DFT results

FeCo2Ga [Fm-3m] (+1.6% biaxial strain in the (001) plane) was studied in PBEsol, where its calculated VBM–CBM gap equals 0.00 eV. Experimentally, unstrained FeCo2Ga (Fm-3m) has a band gap of 0 eV (metallic, no gap).
Al$_{2}$GeSe [I-42d] ((001) biaxial strain, ε = +1%) was studied in r2SCAN, where its calculated VBM–CBM gap equals 1.61 eV.
Within PBEsol, Mg$_{2}$Mn$_{5}$STe$_{6}$ [R3m] (remark: not the ground state) is found to have a calculated VBM–CBM gap of 0.00 eV.
Within DD-RSH-CAM, BeHgS$_{2}$ [Cm] is found to have a calculated VBM–CBM gap of 2.53 eV.
Within r2SCAN+rVV10, TiW$_{2}$NbC$_{2}$ [Pm] (in the TiTa$_{2}$NbC$_{2}$ lattice) is found to have a calculated VBM–CBM gap of 0.00 eV.
Pb2ZnSeS2 [C2/c] was studied in HSE06, where its calculated VBM–CBM gap equals 1.35 eV.
BaS$_{3}$ (barium trisulfide) [C2/m] was studied in r2SCAN, where its calculated VBM–CBM gap equals 0.00 eV. In the lab, BaS3 (P-421m) shows a band gap of 2.51 eV (nanostructure, diffuse reflectance).
Within LDA+SOC, LaIrH$_{6}$ [R-3m] (+2.4% (11-20) biaxial strain, out-of-plane dimension fixed) is found to have a calculated VBM–CBM gap of 2.10 eV.
HfPbO$_{4}$ [Pmmm] (in the HfSnO$_{4}$ lattice) was studied in r2SCAN0, where its calculated VBM–CBM gap equals 3.57 eV.
ordered Si$_{0.5}$Ge$_{0.5}$ [P-3m1] ((0001) biaxial strain, ε = -0.75%) was studied in PBEsol (remark: doubtful: the gap is so narrow that the bands may be crossed or inverted), where its calculated VBM–CBM gap equals 0.06 eV. When Si0.5Ge0.5 (alloy, amorphous) is measured, the optical gap is 1.45 eV (film, hydrogenated a-Si,Ge:H, about 50 at.% Ge, glow discharge, Tauc plot).
ordered Sn$_{0.75}$Ge$_{0.25}$O$_{2}$ [Immm] was studied in HSE06, where its calculated VBM–CBM gap equals 2.90 eV.
Ba$_{2}$LuTaO$_{6}$ (barium lutetium tantalate) [Fm-3m] was studied in HISS+SOC, where its calculated VBM–CBM gap equals 5.82 eV.
Ca$_{2}$ThS$_{4}$ [Cmmm] was studied in DD-RSH-CAM+SOC, where its calculated VBM–CBM gap equals 3.99 eV.
CrF3 [R-3c] was studied in PBEsol+U, where its calculated VBM–CBM gap equals 2.32 eV.
MgCu$_{2}$GeTe$_{4}$ [I-42m] (P = 4 GPa) was studied in HSE06, where its calculated VBM–CBM gap equals 1.03 eV.
Lu$_{10}$CuAu [I4/mmm] was studied in r2SCAN, where its calculated VBM–CBM gap equals 0.00 eV.
Within HSE06, LuNbO$_{4}$ (lutetium niobate) [P2/c] is found to have a calculated VBM–CBM gap of 4.98 eV.
Cs2GaCl5 [I4mm] was studied in DD-RSH-CAM, where its calculated VBM–CBM gap equals 7.39 eV.
Within DD-RSH-CAM, BaV$_{2}$PdO$_{8}$ [P-3] (+2% (11-20) biaxial strain, out-of-plane dimension fixed) is found to have a calculated VBM–CBM gap of 4.46 eV.
NbSnSeTe$_{3}$ [P3m1] was studied in HSE06, where its calculated VBM–CBM gap equals 0.00 eV.
Sr2Fe2MnCoSi4 [C222] was studied in PBEsol+SOC, where its calculated VBM–CBM gap equals 0.00 eV.
Ag2GeSSe2 [Cmc21] was studied in HSE06, where its calculated VBM–CBM gap equals 1.12 eV.
Within HSE06, NbAu [Pmma] is found to have a calculated VBM–CBM gap of 0.00 eV.
ordered RbAu$_{3}$Si$_{0.5}$Ge$_{0.5}$ [R3m] was studied in PBE0 (remark: doubtful), where its calculated VBM–CBM gap equals 0.92 eV.